Simulation summary

formula, space group, system, method, remark, mean atomic volume [Å3/atom], experimental value
rhombohedral BaZrP2, R-3m, -, r2SCAN, -, 25, -
Ti2TaNbRu2Al10, I4/mmm, -, PBEsol, -, 15, -
tetragonal CoGa3, P4_2/mnm, -, LDA, -, 15, volume = 15.33 Å³/atom (diffraction)
tetragonal Mn3Pt, P-4m2, +4.5% biaxial strain in the (100) plane, PBEsol, -, 13, unstrained Mn3Pt (Pm-3m): volume = 14.08 Å³/atom (diffraction)
orthorhombic ordered RbO2I0.25Cl0.75, Imm2, -2% uniaxial strain along [010], PET-OMAD-S (machine-learned potential), -, 20, -
cubic HgSnBi2, Fm-3m, -, PET-OMat-S (machine-learned potential), -, 29, -
Mg2Ag3PdAl4, P1, +2.4% uniaxial strain along [100], r2SCAN, -, 17, -
V3CAs, Cmcm, -, N12, -, 11, volume = 12.21 Å³/atom (diffraction)
rhombohedral CoRhCl6, R-3, -, PBEsol, "doubtful: the run may have ended in a false, metastable or unconverged electronic or spin state", 19, -
Ag2AsOF5, Imm2, -1% biaxial strain in the (001) plane, r2SCAN, -, 17, -
rhombohedral Pb5Mg2Se2Te5, R3m, +1.5% biaxial strain in the (0001) plane, GFN1-xTB (tight binding), -, 27, -
rhombohedral LaF2I, R-3m, -1.5% biaxial strain in the (0001) plane, HSE06+D3, -, 22, -
tetragonal Zr2TaCu3, P4/mmm, -, PET-OMat-S (machine-learned potential), -, 17, -
Ga2Si2S7, C2/m, -, PBEsol, -, 21, -
wurtzite CdSe, -, -, HSE06, -, 29, volume = 28.05 Å³/atom (diffraction)
Nb3Mo13, Amm2, -, r2SCAN, -, 16, -
NiAgCu2Al6, P3m1, -, r²SCAN+rVV10, -, 15, -
zinc blende BeTe, -, -2.4% uniaxial strain along [110], PET-MAD-S 1.6 (machine-learned potential), -, 22, -
tetragonal Pd5SnP, P4/mmm, -, WC, -, 15, -
FeIn2S4, I-4, -0.5% biaxial strain in the (110) plane, PBEsol, -, 23, -
trigonal B3NAs2, P3m1, -, PBEsol, -, 11, -
TaTi3C2Ge2, Pmm2, -1.6% uniaxial strain along [001], PET-OMAD-S (machine-learned potential), -, 14, -
LiAlSe2, Aem2, -, r2SCAN, -, 23, -
tetragonal V4Zr, I4/m, -, PET-OMat-S (machine-learned potential), -, 15, -